Calculated properties

yttrium gallium scandium nitride YGa3Sc6N10 in Pm by LDA => computed energy gap 0.76 eV
Sn2Ge2TeS5 in P21 by PBE0 => computed energy gap 2.61 eV
SnGeSi2O8 in C2 by HSE06@PBE => computed energy gap 5.28 eV
antiperovskite Sr3PbO by WC => computed energy gap 0.00 eV
yttrium platinum germanide YPtGe in F-43m by r²SCAN => computed energy gap 0.00 eV
intermetallic In2Sn in C2/m, (010) slab, slab thickness = 8.4 Å by GGA-PBE => computed energy gap 0.00 eV
CuAgAl2S2Se2 in P1 by B3PW91 => computed energy gap 2.53 eV
Ta2NbP3, (10-10) film, about 10 Å thick ({11-20} on the underlying hexagonal axes), with Zr for the outermost Ta by GGA-PBEsol => computed energy gap 0.00 eV
In3AuSn in Cm, (010) surface, 3.5 Å film by GGA-PBEsol => computed energy gap 0.00 eV
SnZn3O4 in P3m1 by LDA => computed energy gap 0.00 eV
InGa2PSbAs in P1 by HSE06@PBE => computed energy gap 0.80 eV
gallium aluminum nitride Ga2AlN3 in P3m1, (11-20) slab, slab thickness = 6.4 Å by r²SCAN+rVV10 => computed energy gap 2.11 eV; vs experimental value: Ga2AlN3 (alloy, P63mc): band gap 4.09 eV (film, photoluminescence peak)
PbCdHgSeTe2 in Cm by LDA => computed energy gap 0.58 eV
tungsten molybdenum silicide W2MoSi6 in C222, (001) slab, slab thickness = 13.3 Å by GGA-PBEsol => computed energy gap 0.00 eV
BN in P-6m2 by HSE => computed energy gap 5.70 eV; vs experimental value: optical gap 6.04 eV (deep-UV cryogenic micro-photoluminescence of the exciton)
intermetallic Pt2Ga3 in P-3m1 by WC => computed energy gap 0.00 eV
chalcopyrite BeSiAs2, (110) slab, slab thickness = 11.3 Å by HSE06@PBE => computed energy gap 1.08 eV
SnSi3 in R3m, (11-20) surface, 4.1 Å film, hydrogen-capped by HSE06@PBE => computed energy gap 2.70 eV
ordered AlP0.6As0.4 in Imm2, (100) slab, slab thickness = 7.9 Å by r²SCAN => computed energy gap 1.63 eV
aluminum oxide Al2O3 in R-3, (11-20) slab, slab thickness = 7.2 Å by PBE0@PBE => computed energy gap 6.11 eV; vs experimental value: bulk Al2O3 (hR10, R-3c): band gap 8.7 eV (ceramic, >99% purity)
Cd4SeSTe2 in Pm by GGA-PBE => computed energy gap 0.16 eV
GeTi2SnO8 in R3m by GGA-PBEsol => computed energy gap 3.66 eV
α-SnO in P4/nmm, sheet, 3 layers thick by LDA => computed energy gap 0.24 eV; vs experimental value: SnO (P4/nmm): optical gap 4.2 eV (nanostructure, 1 layer, electron energy-loss onset)
cesium nickel chloride CsNiCl3 in P63/mmc by HSE => computed energy gap 4.24 eV; vs experimental value: optical gap 3.51 eV (powder, diffuse reflectance)
scandium aluminum oxide ScAlO3 in C2/m by GGA-PBE => computed energy gap 4.09 eV
InGaSSe in R3m, sheet, 2 layers thick by HSE06@PBE => computed energy gap 1.93 eV
Mg3ZnS4 in P4/mmm by LDA => computed energy gap 0.91 eV
WMoTe4 in C2/m, sheet, 2 layers by HSE06@PBE => computed energy gap 1.35 eV
BP in P-6m2, sheet, 1 layer by LDA => computed energy gap 0.86 eV; vs experimental value: bulk BP (adamantine, F-43m): band gap 2.0 eV (300 K)
Ti3CoPd2Ge3 in Amm2, (010) surface, 5.7 Å film by WC => computed energy gap 0.00 eV
InB2N3 in R-3c by HSE06@PBE => computed energy gap 3.19 eV
wolframite InTaO4, (001) slab, slab thickness = 10.3 Å by HSE => computed energy gap 4.38 eV